With r2SCAN+rVV10, we obtain for a neutral In vacancy in InP₂Sc (No. 156) a change of the net moment by a vacancy of 0.00 μB.

With PBE0, we obtain for MoGa2 (Fddd) a volume of 15.1 Å³/atom.

Calculations on a neutral N vacancy in LaN₄Zr₂ (No. 62) (in the nitrogen-rich limit) with r²SCAN yield a defect formation energy of -3.70 eV.

With r²SCAN, we obtain for AlCuPd₂ (No. 139) a computed band gap of 0.00 eV.

With r2SCAN+rVV10, we obtain for CuSSc₂ (No. 63) an energy of formation of -1.21 eV/atom.

Calculations on dilute-limit Cu incorporation in C₄ScTaW₂ (No. 186) with GGA-PBEsol yield a heat of solution of Cu of 3.38 eV, a heat of solution of Cu at saturation of 3.38 eV, a change of volume by one atom of Cu of 9.7 Å³ and an excess of the heat at saturation over that from the element of 0.00 eV.

With r2SCAN+rVV10, we obtain for CdHg₃K₈Te₄ (No. 221) a bulk modulus of 19 GPa.

With an estimate of Ce³⁺'s light (r2SCAN+U ΔSCF and a learned potential's force constants), we obtain for Br₆Cs₂NaY (No. 166) an estimated Stokes shift of Ce³⁺ of 0.16 eV and an estimated width of each of Ce³⁺'s two emission bands at 300 K of 154 meV.

With r2SCAN+U, we obtain for a (-111)-oriented Mg₄NiO₄₈P₁₆V₃ surface (No. 2) a surface energy of 0.86 J/m2.

With r²SCAN, we obtain for IrSiY₂ (No. 38) a volume of 22.0 Å³/atom.

With r²SCAN, we obtain for C₂Hf₃O₂ (No. 166) a volume of 13.4 Å³/atom.

Calculations on PdAg2 (C2/m) with r²SCAN yield a volume of 16.4 Å³/atom.

With HSE, we obtain for CuGaS₄Sn (No. 82) a computed least direct gap of 1.79 eV and a density of 4.10 g/cm³.

Calculations on CuO₄V (No. 2) with r2SCAN+U yield a net moment of 0.00 μB/atom.

Calculations on Mo₇N₆Pd₄V (No. 187) with r²SCAN yield a volume of 11.6 Å³/atom.

Calculations on CdLaNO (No. 166) with r²SCAN yield an electronic permittivity by r2SCAN of 6.84.

Calculations on a (0001)-oriented CsS₆Ta₂Ti surface (No. 193) with r²SCAN yield a work function of 1.42 eV.

With r2SCAN+U+rVV10, we obtain for MnO₃₂Sr₇TaW₇ (No. 1) a shear modulus of 32 GPa and a Young's modulus of 83 GPa.

Calculations on interstitial He in C₈Hf₄MgNb₆Sn₄ (No. 10) with r²SCAN yield a binding energy of one added He atom of -0.58 eV, a volume that one added He atom takes up of 4.6 Å³ and a change of the cell's net moment with one He atom added of 0.00 μB.

With r²SCAN, we obtain for a (20-25)-oriented HoOs₃ReSc surface (No. 160) a surface energy of 2.53 J/m2.

With optB88-vdW, we obtain for TaS2 (P-6c2) an energy of formation of -1.13 eV/atom. Experimentally, TaS2 (phase not stated) has a formation enthalpy of -354 kJ/mol (298.15 K).

With r²SCAN, we obtain for In2Si2O7 (P21/c) a volume of 11.9 Å³/atom. Experiment gives In2Si2O7 (C2/m) a volume of 11.89 Å³/atom (300 K, diffraction).

With r²SCAN, we obtain for Ba₄InPb₄Zr₂₇ (No. 35) an energy of formation of -0.09 eV/atom.

With r²SCAN, we obtain for Ca₃LiNiO₆ (No. 167) a density of 3.82 g/cm³, an energy above competing phases of 46 meV/atom, a cohesive energy of 5.00 eV/atom and a states at Fermi level of 0.70 per eV per atom.

With r2SCAN+rVV10, we obtain for La3Cu3As4 (I-43d) a volume of 20.7 Å³/atom.

Calculations on FrPaO3 (Pm-3m) with r2SCAN+rVV10 yield a density of 9.50 g/cm³.

With r2SCAN+rVV10, we obtain for Ga₂InS₄ (No. 1) a bulk modulus of 31 GPa.

With r²SCAN, we obtain for CsRh₂Sc₃Sn (No. 139) an energy of formation of -0.72 eV/atom.

Calculations on AlAs₄CuSi₂ (No. 82) with HSE yield a computed least direct gap of 1.43 eV, a computed band gap with spin-orbit coupling of 1.38 eV, a density of 4.38 g/cm³ and an energy above competing phases of -11 meV/atom.

With r2SCANh, we obtain for a neutral N vacancy in BeN₂Th (No. 4) (in the nitrogen-rich limit) a defect formation energy of 4.16 eV.

With HSE, we obtain for InO₆Tl₃ (No. 73) a computed least direct gap of 0.64 eV, a computed band gap with spin-orbit coupling of 0.63 eV, a density of 9.62 g/cm³ and an energy above competing phases of 7 meV/atom.

With r²SCAN, we obtain for As₆Co₃NaNiSiZr₆ (No. 156) a volume of 18.7 Å³/atom.